DFT results

ScBO₂Se in Cmc2₁ was studied in r²SCAN+rVV10, where its volume per atom equals 16.6 A^3/atom.
Within r2SCAN, BiRuO₄ in C2/c is found to have a formation energy per atom of -1.21 eV atom⁻¹.
Experiment gives TlInSe2 (I4/mcm) a smallest direct gap of 1.36 eV (TlSe type, single crystal, forbidden direct transition fit, optical absorption). Within HSE06, tetragonal TlInSe₂ is found to have a calculated smallest valence-to-conduction band separation at the same k-point of 1.10 eV.
ordered Hf₀.₈₇₅Ti₀.₁₂₅O₂ in P1̄ was studied in r²SCANh, where its net spin moment equals 0.00 μB per atom.
Within r²SCAN+rVV10, the (131) Y₃AlS₆ surface in Cmc2₁ is found to have a surface energy per unit area of 0.85 J/m^2.
Ba₂ZnO₃ in C2/c was studied in r2SCAN, where its electronic contribution to the dielectric constant from r2SCAN equals 4.03.
the (001) SrGd₂O₄ surface in Pnma was studied in r2SCAN, where its valence band maximum below the vacuum level equals 5.10 eV.
Within r2SCAN, hexagonal InGaO3 in P63/mmc (elements: metals) is found to have a lowest formation energy of an AB + BA antisite defect pair of 0.90 eV.
the (001) Zr₆MnZn₅ surface in Immm (without spin polarization) was studied in r2SCAN, where its surface energy per unit area equals 1.75 J/m^2.
AlAsO3 in R-3 was studied in r²SCAN0, where its calculated smallest valence-to-conduction band separation at the same k-point equals 6.92 eV, its density ρ equals 3.85 g cm⁻³ and its signed distance to the hull of all other phases (positive above) equals -10 meV/atom.
Cu₂ZnSnTe₃Se in Cm was studied in Boltzmann equation in r²SCAN+rVV10 (remark: without scattering by electrons), where its r2SCAN Boltzmann-transport lattice thermal conductivity anisotropy (highest/lowest direction) at 300 K equals 1.15, its lattice thermal conductivity along the least conductive direction at 300 K (BTE, r2SCAN) equals 7.25 W m-1 K-1 and its lattice thermal conductivity (κxx + κyy + κzz)/3 at 300 K (r2SCAN, BTE) equals 7.91 W m-1 K-1.
Within r2SCAN, Nd₃Co₂B₂N₃ in I4/mmm is found to have a bulk modulus B0 of 179 GPa.
Within r²SCAN+rVV10, Sb₂Te₂S in Pnma is found to have a formation energy per atom of -0.15 eV atom⁻¹.
Li₅MgIn₂ in I4/mmm was studied in r2SCAN, where its net spin moment equals 0.00 μB per atom.
Mg₂CdSeS₂ in Cmc2₁ was studied in Boltzmann equation in r²SCAN+rVV10, where its fractional contribution of intermode tunnelling to κph at T = 300 K from the phonon Boltzmann equation in r2SCAN equals 2.21 %, its r2SCAN Boltzmann-transport lattice thermal conductivity anisotropy (highest/lowest direction) at 300 K equals 1.34, its lattice thermal conductivity along the least conductive direction at 300 K (BTE, r2SCAN) equals 5.55 W m-1 K-1, its average phonon broadening relative to mode frequency at 300 K from the BTE with the r2SCAN functional equals 1.21 % and its average lattice thermal conductivity at 300 K (r2SCAN+rVV10) equals 6.43 W m-1 K-1.
Mg2ZnO3 in Immm (temperature: 300, bands: hse06, carriers: electrons, doping: 19) was studied in strained cells' stresses (r²SCAN), where its longitudinal elastic modulus (AMSET input) equals 328 GPa.
Within spin-polarised G0W0@r²SCAN, ScVO3 in Pnma (start: r²SCAN) is found to have an energy of the lowest unoccupied d state above the CBM (G0W0 from r2SCAN) of 0.00 eV.
The (010) surface of ScCo2Sn2 in Pmmn was studied in r2SCAN, where its surface energy per unit area equals 1.17 J/m^2.
Cd2SiS4 in I-42m was studied in PBEsol, with HSE06's band energies, where its momentum relaxation time τm for holes equals 12 fs, its μh along c (tetragonal, trigonal or hexagonal) equals 31 cm² V⁻¹ s⁻¹, its μp along the axis of maximum hole mobility, from full matrix elements equals 31 cm² V⁻¹ s⁻¹, its magnitude of the thermoelectric power α for hole doping of 10¹⁸ cm⁻³ within that model equals 500 μV/K, its HSE06 valence-band density-of-states mass equals 1.37 m_e and its μe ⊥ c (tetragonal, trigonal or hexagonal) equals 160 cm² V⁻¹ s⁻¹.
C14 ReBe₂ was studied in r2SCAN, where its volume per atom equals 9.7 A^3/atom.
Within r2SCAN, BaMn₂Ru₄O₁₁ in C2/c is found to have a calculated energy gap of 0.00 eV.
Na2ZnGeO4 in Pc was studied in r2SCAN, where its hydrostatic piezoelectric strain constant equals 3.9 pC/N, its maximum shear piezoelectric coefficient equals 26.0 pC/N and its maximum thickness-shear electromechanical coupling coefficient k² equals 22.8 %.
TlNb₁₂As₄Te₁₂ in Cm was studied in r²SCAN+rVV10, where its formation energy per atom equals -0.63 eV atom⁻¹.
AgCuZnSiSe₄ in I4̄ was studied in r2SCAN, where its density ρ equals 5.34 g cm⁻³, its signed distance to the hull of all other phases (positive above) equals 35 meV/atom and its cohesive energy Ec equals 3.33 eV atom⁻¹.
Experimentally, CaAg2Ge2 (I4/mmm) has a volume of 20.49 Å³/atom (diffraction). CaAg₂Ge₂ in I4/mmm was studied in r2SCAN, where its volume per atom equals 20.4 A^3/atom.
rhombohedral BiFeO3 in R3c was studied in r²SCAN+U+rVV10, where its formation energy per atom equals -1.55 eV atom⁻¹.
Y3GaC in Pm-3m was studied in r2SCAN, where its mean absorption cross section per unit volume of a small sphere in water at wavelengths from 400 to 700 nm equals 12.0 μm² per μm³.
Within a model fitted to full electron-phonon transport (PBEsol, on bands fitted to HSE06's), LiBaP in P6̄m2 is found to have a highest direction-averaged electron power factor (PF), modelled by a fit to full matrix elements of 3.7 μW/(cm K²).
LaRh₆Si₄ in P6̄m2 was studied in r2SCAN, where its electrical resistivity of a square nanowire 8 nm wide at 300 K (r2SCAN, with any SOC correction) equals 37.8 μΩ·cm, its electron transport relaxation time τtr at 300 K (Drude model, r2SCAN, incl. any SOC correction) equals 19.3 fs, its phonon-limited resistivity at 77 K from the Ziman formula (r2SCAN, including any spin-orbit correction) equals 2.68 μΩ·cm, its ωp (r2SCAN + SOC correction, if any) equals 3.43 eV, its relative increase in electron-phonon resistivity with temperature at 300 K in r²SCAN (spin-orbit correction included, if any) equals 0.383 % per K and its ratio of worst-direction to best-direction resistivity in r2SCAN, after any SOC correction equals 1.24.
Within r2SCAN, the (011̄2) Li₃Sc₅O₈ surface in R3̄m is found to have a surface energy per unit area of 1.04 J/m^2.
Within Boltzmann equation in r²SCAN+rVV10, Mg5Te4S in I-4m2 is found to have a fractional contribution of intermode tunnelling to κph at T = 300 K from the phonon Boltzmann equation in r2SCAN of 1.29 %, a r2SCAN Boltzmann-transport lattice thermal conductivity anisotropy (highest/lowest direction) at 300 K of 1.54, a lattice thermal conductivity along the least conductive direction at 300 K (BTE, r2SCAN) of 5.59 W m-1 K-1, an average phonon broadening relative to mode frequency at 300 K from the BTE with the r2SCAN functional of 0.91 % and a lattice thermal conductivity (κxx + κyy + κzz)/3 at 300 K (r2SCAN, BTE) of 7.62 W m-1 K-1.
MnAuSn in F-43m was studied in r2SCAN, where its volume per atom equals 21.3 A^3/atom.